Computed values

crystal & space group & method & volume [A^3/atom] & measured \\
\hline
marcasite FeTe$_{2}$ & Pnnm & vdW-DF-cx & 20.7 & volume 21.44 Å³/atom (diffraction) \\
rhombohedral Ni$_{3}$S$_{2}$ & - & r2SCAN0 & 15.5 & volume 13.50 Å³/atom (diffraction) \\
spinel CdCr$_{2}$S$_{4}$ & Fd-3m & revTPSS & 19.3 & volume 19.05 Å³/atom (diffraction) \\
wurtzite CdS & P6$_{3}$mc & LAK & 26.5 & volume 25.12 Å³/atom (diffraction) \\
Fe$_{3}$Al$_{2}$Si$_{3}$O$_{12}$ garnet & - & BLYP & 10.1 & volume 9.57 Å³/atom (293 K, diffraction) \\
ErSi$_{2}$ & P6/mmm & rev-vdW-DF2 & 18.5 & - \\
C40 NbSi$_{2}$ & - & revTPSS & 14.4 & volume 14.60 Å³/atom (diffraction) \\
B1 LuN & - & vdW-DF-cx & 13.1 & volume 13.53 Å³/atom (diffraction) \\
Lu$_{5}$In$_{3}$ & P6$_{3}$/mcm & HSE06 & 27.5 & - \\
cubic Rb$_{2}$SnBr$_{6}$ & - & HSE06 & 36.5 & - \\
tetragonal BaMoO$_{4}$ & - & PBE0 & 16.8 & volume 16.67 Å³/atom (298 K, diffraction) \\
CeAl$_{2}$ & Fd-3m & AM05 & 20.3 & volume 21.74 Å³/atom (diffraction) \\
BaV$_{6}$O$_{11}$ & P6$_{3}$/mmc & PBE+U & 11.2 & - \\
FeOCl & Pmmn & optB86b-vdW & 16.0 & volume 16.47 Å³/atom (diffraction) \\
orthorhombic LaInO$_{3}$ & Pnma & PBEsol & 13.9 & volume 13.97 Å³/atom (295 K, diffraction) \\
B2 IrAl & Pm-3m & PET-OMATPES (a learned potential that was trained on r2SCAN), at its own relaxed structure and not DFT's & 13.4 & - \\
rhombohedral Sb$_{2}$Te$_{3}$ & - & MACE-MPA-0 (a learned potential that was trained on PBE), at its own relaxed structure and not DFT's & 34.1 & volume 31.24 Å³/atom (diffraction) \\
CsErZnTe$_{3}$ & Cmcm & rVV10 & 36.1 & volume 35.01 Å³/atom (153 K, diffraction) \\
Y$_{3}$Ga$_{5}$O$_{12}$ & Ia-3d & revPBE & 12.2 & volume 11.55 Å³/atom (diffraction) \\
thulium nickel borocarbide & I4/mmm & vdW-DF-cx & 10.5 & - \\
Cu$_{3}$N & Pm-3m & LAK & 14.4 & volume 13.87 Å³/atom (diffraction) \\
Ba$_{3}$Sr$_{2}$Ti$_{5}$O$_{15}$ & C2/m & r2SCAN & 12.5 & - \\
delafossite PdCrO$_{2}$ & - & revPBE+D3 & 11.0 & - \\
Magnéli phase V$_{5}$O$_{9}$ & P-1 & revPBE & 10.4 & volume 10.09 Å³/atom (diffraction) \\